Calculated properties

Fe7Al in I4/mmm; r²SCAN; enthalpy of formation -0.10 eV per atom
CaCrF5 in C2/c; r2SCANh; enthalpy of formation -3.66 eV per atom
rock salt BaS; r²SCAN; enthalpy of formation -2.40 eV per atom [measured: formation enthalpy = -460.2 kJ/mol (298.15 K)]
tetragonal ZrOS in P4/nmm; r²SCAN; enthalpy of formation -2.77 eV per atom
Sr4Hf3O10 in I4/mmm; r²SCAN; enthalpy of formation -3.57 eV per atom
FeCo3Ni3 in I4mm; r²SCAN; enthalpy of formation -0.03 eV per atom
SrPaCl6 in R-3; r2SCAN+rVV10; enthalpy of formation -2.50 eV per atom
In24Sn5 in I4/m; r²SCAN; enthalpy of formation 0.04 eV per atom
ordered CdSiAs0.5P1.5 in C2; r²SCAN; enthalpy of formation -0.27 eV per atom
ordered Hf0.5Ti0.5O2 in P2_12_12; r²SCAN; enthalpy of formation -3.52 eV per atom [measured: HfTiO4 (orthorhombic alpha-PbO2 type, disordered, Pbcn): formation enthalpy = -2034 kJ/mol (powder, 298 K, oxide-melt solution calorimetry with tabulated oxide enthalpies)]
Ti10GeSb6 in P-31m; r²SCAN; enthalpy of formation -0.62 eV per atom
ordered Sr0.8Ca0.2Cl2 in Immm; r²SCAN; enthalpy of formation -2.82 eV per atom
K2HgGeSe4 in I-42m; r²SCAN; enthalpy of formation -0.83 eV per atom
Ba2SeO5 in Pnma; r²SCAN; enthalpy of formation -2.06 eV per atom
Heusler Co2MnGa in Fm-3m; r²SCAN; enthalpy of formation -0.22 eV per atom [measured: formation enthalpy = -120 kJ/mol (powder, 298 K, high-temperature direct synthesis calorimetry)]
Al9Si2O16(BO3) in Cm; r²SCAN; enthalpy of formation -3.19 eV per atom
SrCu2Ga in R-3m; r²SCAN; enthalpy of formation -0.28 eV per atom
V5Si3N in P6_3/mcm; r²SCAN; enthalpy of formation -0.78 eV per atom
B10F12 in I41/a; r2SCAN+rVV10; enthalpy of formation -2.01 eV per atom
Ba2Ca2As2O in I4/mmm; r2SCAN+rVV10; enthalpy of formation -2.00 eV per atom
CaGa in Cmcm; r²SCAN; enthalpy of formation -0.54 eV per atom
BaMg2Sb2 in P-3m1; r²SCAN; enthalpy of formation -0.97 eV per atom
Sr5Sb2O2 in Ima2; r2SCAN0; enthalpy of formation -2.06 eV per atom
Ba4Ta4O11 in P4/mmm; r²SCAN; enthalpy of formation -2.96 eV per atom